Simulation summary

Within DFT-HSE06, Mg<sub>4</sub>ZnCd<sub>3</sub>Hg<sub>4</sub> (P-43m, #215) is found to have a calculated electronic band gap of 0.00 eV. foordite SnNb<sub>2</sub>O<sub>6</sub> (-1.2% uniaxial strain along [100]) was studied in DFT-r2SCAN, where its calculated electronic band gap equals 1.91 eV. Experiment gives unstrained SnNb2O6 (C2/c) a band gap of 2.3 eV. Sn2GeSi (R3m) (+3% biaxial strain in the (0001) plane) was studied in DFT-PBEsol, where its calculated electronic band gap equals 0.00 eV. Within r2SCAN-L, ZrSnSe<sub>4</sub> (C2/m, #12) (on the lattice of ZrTiSe4) is found to have a calculated electronic band gap of 0.00 eV. Within sX-LDA, Ga2SeTe2 (Cc) (-1.5% biaxial strain in the (010) plane) is found to have a calculated electronic band gap of 1.58 eV. In the lab, unstrained Ga2SeTe2 (defect zincblende, vacancies without long-range order, F-43m) shows a band gap of 1.27 eV (optical transmission and reflectance). AuAsTe<sub>4</sub> (C2/m, #12) (+1.5% uniaxial strain along [100], other dimensions held) was studied in DFT-HSE06, where its calculated electronic band gap equals 0.00 eV. Within LC-ωPBE, RbK2ReO4 (I-4) (-1.6% biaxial strain in the (001) plane) is found to have a calculated electronic band gap of 9.10 eV. Within HISS, SrTiO3 (P21/m) is found to have a calculated electronic band gap of 6.63 eV. Experimentally, SrTiO3 (perovskite, Pm-3m) has a band gap of 3.25 eV (ellipsometry). NiAu<sub>2</sub>In (P4/mmm, #123) (on the lattice of PdAu2In) was studied in DFT-HSE06, where its calculated electronic band gap equals 0.00 eV. MgAgAs-type ScAuSn was studied in DFT-PBEsol (remark: doubtful: the gap is so narrow that the bands may be crossed or inverted), where its calculated electronic band gap equals 0.13 eV. YSH (P6<sub>3</sub>/mmc, #194) (on the lattice of YSeH) was studied in DFT (LDA), where its calculated electronic band gap equals 2.00 eV. MgHg<sub>2</sub>ZnS<sub>4</sub> (P3m1, #156) was studied in DFT-HSE06, where its calculated electronic band gap equals 1.39 eV.